First-principles data

compound & symmetry & case & method & remark & result & experiment \\
\hline
NbCo3Al2 & P4/mmm & under 5 GPa & HSEsol & - & V/N 11.4 Å³/atom & - \\
hexagonal Ge2Bi2Te5 & - & - & r2SCAN & doubtful: it includes the strain energy of another functional's geometry & E_form -0.14 eV atom⁻¹ & formation enthalpy = -210 kJ/mol, or -0.2418 eV/atom (powder, 298 K, EMF of concentration cells) \\
ScAl4N5 & I-4m2 & - & PET-MAD-S 1.6+D3(BJ) (machine-learned potential) & - & frequency of the lowest Γ-point optical mode (negative values denote imaginary frequencies) 149.6 1/cm; κ_l,avg (300 K) 111.3 W/(m K); phonon thermal conductivity κ_ph in the plane normal to c at 300 K 142.1 W/(m K); average κ_L at 300 K (isotopically pure) 111.4 W/(m K) & - \\
BaPt2Ni & R-3m & - & HSE12s+SOC & - & near-Fermi-level density of states (DOS, window half-width ≈ 0.2 eV) 0.415 states/eV per atom; average Fermi velocity 3.811 10⁵ m/s & - \\
KSrCO3F & P-6m2 & - & LDA & - & calculated band gap 4.26 eV & optical gap = 6.36 eV (single crystal, UV transmission cut-off wavelength) \\
Ta2AlW6Ti3 & Imm2 & - & HSE06 & - & calculated band gap 0.00 eV & - \\
WReTeSe3 & Pmn21 & - & rVV10 & - & near-Fermi-level density of states (DOS, window half-width ≈ 0.4 eV) 0.415 states/eV per atom; G_VRH 25.59 GPa; Young's modulus (Voigt–Reuss–Hill average) 64.22 GPa; largest normal-mode wavenumber at the simulation cell's Brillouin-zone center 252.6 1/cm; ν_VRH 0.255 & - \\
Ga4NP2As & I-42m & - & r²SCANh & - & V/N 18.0 Å³/atom & - \\
TaCo2 & Cmmm & - & HSE06 & - & near-Fermi-level density of states (DOS, window half-width ≈ 0.2 eV) 0.310 states/eV per atom & - \\
SrPdSi3 & I4mm & - & PET-OMAD-S (machine-learned potential) & - & G_VRH 42.79 GPa; Young's modulus (Voigt–Reuss–Hill average) 110.8 GPa; stiffness matrix element C11 129.7 GPa; stiffness matrix element C12 72.58 GPa; stiffness matrix element C13 64.70 GPa; stiffness matrix element C33 143.6 GPa & - \\
Ga2Al2As3Sb & Cmm2 & +1% uniaxial strain along [010] & PBEsol & - & V/N 24.3 Å³/atom & - \\
KMg4As3 & P4/mmm & - & r2SCAN & - & m_h* (harmonic average over directions) 0.654 mₑ & - \\
W5MoSi2 & P-4m2 & at the lattice parameters of V5MoSi2 & r2SCAN & - & near-Fermi-level density of states (DOS, window half-width ≈ 0.2 eV) 0.358 states/eV per atom & - \\
Hf2RuRh & Fm-3m & - & r2SCAN & - & density 13.67 g cm⁻³; mean distance to the closest neighbouring atom 2.807 angstrom; cell parameter a 6.483 angstrom; mean bond length between the Rh site and its 8 nearest neighbours 2.807 angstrom & - \\
MgIn2SeS3 & P1 & +3.6% [100] uniaxial strain & SevenNet-0 (machine-learned potential) & - & strain energy per atom 2.488 meV atom⁻¹; uniaxial tensile stress (negative in compression) 0.844 GPa & - \\
rhombohedral lanthanum orthoferrite & - & - & PBEsol & doubtful & V/N 11.2 Å³/atom & LaFeO3 (Pnma): volume = 12.10 Å³/atom (50 K, diffraction) \\